DFT results

Q: What does PET-OMAD-S (machine-learned potential) give for D023 HfAl3 (I4/mmm) (at 10 GPa)?
A: The cell volume per atom is 15.4 A^3/atom.

Q: What does PET-MAD-S 1.6 (machine-learned potential) give for Mg6S4SeTe (P3m1)?
A: The cell volume per atom is 24.9 A^3/atom.

Task: estimate the PBEsol result for Ta2O5 (Pmmn) (-1.5% uniaxial strain along [001]).
Answer: cell volume per atom 13.6 A^3/atom
When unstrained Ta2O5 (Pmmm) is measured, the volume is 12.73 Å³/atom (diffraction).

Q: What does PBEsol give for Cd4ZnS3Se2 (R3m) (+1.6% biaxial strain in the (0001) plane)?
A: The cell volume per atom is 25.4 A^3/atom.